GGA-PBEsol run on Cu2HgSiSe4 (space group I-4, no. 82), under 1 GPa finished: lattice constant a = 5.580 Å, lattice constant c = 11.20 Å, density = 6.396 g/cm³, mean distance to the nearest neighbour = 2.370 Å, shortest distance from Se to its first shell of neighbours = 2.314 Å, longest distance from Se to its first shell of neighbours = 2.623 Å [observed: Cu2HgSiSe4 (wurtz-stannite, Pmn21) at ambient pressure: density = 6.248 g/cm³ (300 K, X-ray)]
DFT-LDA run on ordered Ge0.2Si0.8C (space group I-4, no. 82), -3% axial strain in the [110] direction finished: computed band gap = 1.08 eV
DFT-LDA run on Li2TaNbSe6 (space group R3) finished: hole mass (harmonic mean over directions) = 0.433 m_e
r²SCAN run on cobalt nickel silicide (CoNi2Si6) (space group I4/mmm, no. 139), +2% strain along [100], no Poisson relaxation finished: density of states within about 0.2 eV of the Fermi level = 0.159 states/eV per atom
GGA-PBEsol run on Ni-Pd compound NiPd (space group R-3m, no. 166), using the NiCu cell parameters finished: density of states within about 0.2 eV of the Fermi level = 1.403 states/eV per atom, mean Fermi velocity = 3.449 10⁵ m/s, spin polarisation near the Fermi level = -65.73 %, largest spin moment on one atom = 0.713 μB, Drude plasma energy (mean over directions) = 7.991 eV, Drude plasma energy (in the basal plane) = 8.168 eV
GGA-PBE run on Zn2Si2S3Te3 (space group C2/m, no. 12), [001], [010] shear strain component = +4.5% finished: density of states within about 0.2 eV of the Fermi level = 0.290 states/eV per atom, energy relative to the unstrained cell = 2.400 meV/atom, shear stress = 0.729 GPa
SevenNet-l3i5 (machine-learned potential) run on Cr2MoN3 (space group P-62c) finished: shear modulus (Hill average) = 146.3 GPa, Young's modulus (Hill average) = 384.8 GPa, highest zone-centre vibration of the computed cell = 641.5 cm⁻¹, energy relative to the P-62m order with 50% unlike pairs = 0.127 meV/atom, Poisson's ratio (Hill average) = 0.315, longitudinal speed of sound in a polycrystal = 8.478 km/s
GGA-PBEsol run on HfGe2Si3N8 (space group Cm, no. 8), +2.4% strain along [001], no Poisson relaxation finished: computed smallest direct gap = 1.352 eV
PBE+D3(BJ) run on W2Mo2S3Se5 (space group P3m1), at 4 GPa (remark: without LO-TO splitting) finished: highest zone-center phonon = 446 cm-1
DFT-LDA run on chromium niobium selenide (CrNbSe4) (space group P-6m2, no. 187) (remark: doubtful; without LO-TO splitting) finished: highest zone-center phonon = 362 cm-1
r²SCAN run on hafnium zirconium tungsten phosphide (HfZrW2P4) (space group Pmm2, no. 25), -2.25% (010) biaxial strain finished: lattice constant a = 3.199 Å, lattice constant b = 3.468 Å, lattice constant c = 11.35 Å, density = 10.04 g/cm³, mean distance to the nearest neighbour = 2.483 Å, shortest distance from W to its first shell of neighbours = 2.415 Å
MACE-MPA-0 (machine-learned potential) run on titanium vanadium oxide (TiVO4) (space group I4_1md, no. 109), +0.75% (001) biaxial strain finished: volume = 10.6 Å³/atom
GGA-PBE run on CuPt-ordered InP0.5As0.5 (space group R3m, no. 160), +1.5% (0001) biaxial strain finished: strain normal to the (0001) plane = -0.848 %
GGA-PBEsol run on Pt6GeSi2 (space group P-6), -2% uniaxial strain along [0001] finished: volume = 14.6 Å³/atom
PBE+D3(BJ) run on InGaSe2 (space group P-6m2) finished: bulk modulus = 29 GPa
HSE run on scandium gallium aluminum oxide (Sc2GaAlO6) (space group P-6m2, no. 187), +1.5% (10-10) biaxial strain finished: computed band gap = 4.84 eV
GGA-PBE run on ordered Mg0.5Cd0.5Te (space group P-4m2, no. 115) finished: lowest optical phonon at the zone centre (negative if imaginary) = 44.28 cm⁻¹
GGA-PBE run on barium strontium manganese oxide (BaSrMn2O6) (space group P-6m2, no. 187), +1.2% axial strain in the [1-100] direction (remark: not the ground state; doubtful: the gap is so narrow that the bands may be inverted) finished: hole mass (harmonic mean over directions) = 3.063 m_e
GGA-PBEsol run on Al8AsP3Sb4 (space group R3m), at 3 GPa finished: volume = 23.9 Å³/atom
GGA-PBE run on α-MnS, under 3 GPa (remark: not the ground state) finished: volume = 15.7 Å³/atom [observed: MnS (Fm-3m) at ambient pressure: volume = 17.82 Å³/atom (diffraction)]
r²SCANh run on CrGeTe3 (space group R-3, no. 148), using the CrSiTe3 cell parameters finished: magnetic moment = 0.60 μB/atom [observed: unstrained CrGeTe3 (layered van der Waals honeycomb, R-3): saturation moment per atom = 0.6 μB (single crystal, 2 K, isothermal magnetization)]
GGA-PBEsol run on ordered In0.75Al0.25As (space group P3m1, no. 156) finished: formation energy = -0.23 eV/atom
DFT-LDA run on Ta-Co compound TaCo2 (space group Fd-3m, no. 227) finished: density = 13.89 g/cm³, mean distance to the nearest neighbour = 2.463 Å, lattice constant a = 6.588 Å, mean distance from the Ta site to its 16 nearest neighbours = 2.761 Å [observed: a = 6.72 Å (MgCu2 type (C15)); TaCo2 (α, MgZn2 type, P63/mmc): density = 12.73 g/cm³ (X-ray density, X-ray diffraction)]
GGA-PBEsol run on Cd3PSb (space group Pmm2), -0.5% biaxial strain in the (001) plane finished: density of states within about 0.2 eV of the Fermi level = 0.184 states/eV per atom, energy relative to the unstrained cell = 0.404 meV/atom, mean in-plane stress, positive in tension = -0.370 GPa
GGA-PBE run on MgZn2O3 (space group P3m1) finished: formation energy = -1.84 eV/atom
GGA-PBE run on NaLiAs2F12 (space group R-3m) finished: lattice constant a = 5.548 Å, lattice constant c = 27.95 Å, density = 2.726 g/cm³, mean distance to the nearest neighbour = 1.823 Å, shortest distance from F to its first shell of neighbours = 1.769 Å, longest distance from F to its first shell of neighbours = 1.771 Å
GGA-PBE run on HfSe2, sheet finished: mean distance to the nearest neighbour = 2.688 Å, height between the outermost atoms = 3.152 Å, lattice constant a = 3.772 Å, mean distance from the Se site to its 3 nearest neighbours = 2.688 Å
GGA-PBE run on PdCrO2 (space group C2/m), +3% uniaxial strain along [010], other dimensions held finished: magnetic moment = 0.00 μB/atom
DFT-LDA run on tin molybdenum sulfide (SnMoS4) (space group P-6m2, no. 187), +2% (0001) biaxial strain (remark: without LO-TO splitting) finished: highest zone-center phonon = 415 cm-1
r²SCAN run on BaSrHfTiO6 (space group P4/nmm, no. 129), -0.75% (001) biaxial strain finished: computed band gap = 2.25 eV
GGA-PBEsol run on In-Cu-Pt-Sn compound InCuPtSn (space group F-43m, no. 216) finished: density of states within about 0.2 eV of the Fermi level = 0.494 states/eV per atom, mean Fermi velocity = 7.475 10⁵ m/s
GGA-PBEsol run on Li2GeO3 (space group Cmc2_1, no. 36) finished: longest distance from Li to its first shell of neighbours = 2.128 Å